Computed values

We ran PBE0 on Sn2S3Se in C2/m and found that its calculated smallest direct gap is 2.541 eV.
When the (100) surface plane of HfGeO4 (hafnium germanate) in Cmmm (t_film = 12.9 Å) is calculated with DFT-PBEsol, the calculated smallest direct gap is 1.000 eV.
When the (11-20) surface plane of CdHgSTe in P3m1 (t_film = 4.4 Å) is calculated with DFT-PBEsol, the calculated smallest direct gap is 1.804 eV.
When the (001) surface of Pb3SSe2 in Immm (12.8 Å film) is calculated with DFT-HSE06, the calculated smallest direct gap is 1.501 eV.
As measured, bulk WS2 (P63/mmc) has a smallest direct gap of 1.97 eV (spectroscopic ellipsometry). When a freestanding sheet of WS2 (tungsten disulphide) in P63/mmc (2-layer slab) is calculated with PBE+D3(BJ), the calculated smallest direct gap is 1.886 eV.
We ran r2SCAN+D3(BJ) on a freestanding sheet of LuOBiS2 in P4/nmm (2-layer slab) and found that its calculated smallest direct gap is 0.769 eV.
We ran PBE+D3(BJ) on a sheet of InGaS2 in R3m (2 layers) and found that its calculated smallest direct gap is 1.485 eV.
In the lab, bulk SiP (Cmc21) shows a band gap of 1.71 eV. We ran DFT (LDA) on a freestanding sheet of o-silicon phosphide (2-layer slab) and found that its calculated smallest direct gap is 1.434 eV.
We ran PBE+D3(BJ) on the (110) surface of Si2N2O in Cmc21 (18.7 Å film) and found that its calculated smallest direct gap is 3.849 eV.
When bulk GaPO4 (P3121) is measured, the band gap is 7.1 eV. When the (100) surface plane of GaPO4 (gallium orthophosphate) in I-4 (t_film = 4.9 Å) is calculated with DFT-PBEsol, the calculated smallest direct gap is 3.054 eV.
As measured, bulk V2O5 (Pmmn) has a smallest direct gap of 2.3 eV (powder, diffuse reflectance). We ran DFT-PBE on the (010) surface plane of orthorhombic vanadium(V) oxide in Pmmn (t_film = 11.6 Å) and found that its calculated smallest direct gap is 1.699 eV.
Experimentally, bulk CsCl (CsCl type, Pm-3m) has a band gap of 8.3 eV (mostly low-temperature values). We ran HSE06@PBE on the (110) surface plane of CsCl (cesium chloride) in Pm-3m (t_film = 14.0 Å) and found that its calculated smallest direct gap is 5.734 eV.
We ran DFT-HSE06 on the (11-20) surface plane of Al2NP in R3m (t_film = 6.9 Å) and found that its calculated smallest direct gap is 2.221 eV.
We ran optB88-vdW on the (11-20) surface of ScInN2 in P3m1 (3.5 Å film) and found that its calculated smallest direct gap is 1.582 eV.
Experimentally, bulk In2O3 (bixbyite, Ia-3) has a band gap of 2.9 eV. We ran HSE06@PBE on the (0001) surface plane of corundum-type indium(III) oxide (t_film = 12.1 Å) and found that its calculated smallest direct gap is 2.678 eV.
We ran HSE06@PBE on the (100) surface plane of BaSrF4 in P4/nmm (t_film = 6.3 Å) and found that its calculated smallest direct gap is 7.141 eV.
When the (11-20) surface plane of AlBN2 in P3m1 (t_film = 5.7 Å) is calculated with DFT (LDA), the calculated smallest direct gap is 2.248 eV.
We ran DFT-PBE on the (110) surface plane of Pb7S6Se in C2/m (t_film = 8.3 Å) and found that its calculated smallest direct gap is 1.229 eV.
When the (100) surface plane of InAl2As3 in I-4m2 (t_film = 6.2 Å) is calculated with HSE06@PBE, the calculated smallest direct gap is 1.282 eV.
When the (100) surface of PbSiO4 in Pmn21 (6.0 Å film) is calculated with DFT (LDA), the calculated smallest direct gap is 0.410 eV.
In experiments on bulk KF (rock-salt, Fm-3m), the band gap is 11.0 eV (approximate). We ran PBE0@PBE on the (001) surface of KF in Fm-3m (8.1 Å film) and found that its calculated smallest direct gap is 7.753 eV.
We ran PBE0@PBE on the (11-20) surface of GaAlN2 in P3m1 (9.4 Å film) and found that its calculated smallest direct gap is 4.340 eV.
When Sn2SSe3 in P-3m1 is calculated with DFT-HSE06, the calculated smallest direct gap is 1.453 eV.
We ran DFT (LDA) on a freestanding sheet of PbSnBr4 in C2/m (2-layer slab) and found that its calculated smallest direct gap is 2.281 eV.
Experimentally, bulk CaF2 (Fm-3m) has a smallest direct gap of 12.1 eV (far-UV reflectance). When the (110) surface plane of fluorite calcium fluoride (t_film = 9.4 Å) is calculated with HSE06@PBE, the calculated smallest direct gap is 7.633 eV.
When CsI (Pm-3m) is measured, the band gap is 6.4 eV. When CsCl-type cesium iodide is calculated with DFT-HSE06, the calculated smallest direct gap is 4.777 eV.
In experiments on bulk Bi2Te3 (R-3m), the smallest direct gap is 0.18 eV. We ran DFT-HSE06 on a freestanding sheet of Bi2Te3 (bismuth(III) telluride) in R-3m (1-layer-thick film) and found that its calculated smallest direct gap is 1.833 eV.
We ran DFT-HSE06 on the (11-20) surface plane of SnSi2Ge3 in P3m1 (8.0 Å film with H-terminated surfaces) and found that its calculated smallest direct gap is 1.750 eV.
When the (110) surface plane of ScGaAlN3 in I4mm (t_film = 4.3 Å) is calculated with DFT-PBEsol, the calculated smallest direct gap is 1.277 eV.
When the (11-20) surface plane of InAlPSb in R3m (t_film = 6.4 Å) is calculated with HSE06@PBE, the calculated smallest direct gap is 1.098 eV.
When a freestanding sheet of Sc2Ge2S5 in P-3m1 (1-layer-thick film) is calculated with LDA (VWN), the calculated smallest direct gap is 0.983 eV.
As measured, bulk CdSe (sphalerite, F-43m) has a band gap of 1.7 eV (300 K, direct). When the (110) surface plane of cubic cadmium selenide in F-43m (t_film = 17.2 Å) is calculated with DFT (LDA), the calculated smallest direct gap is 0.842 eV.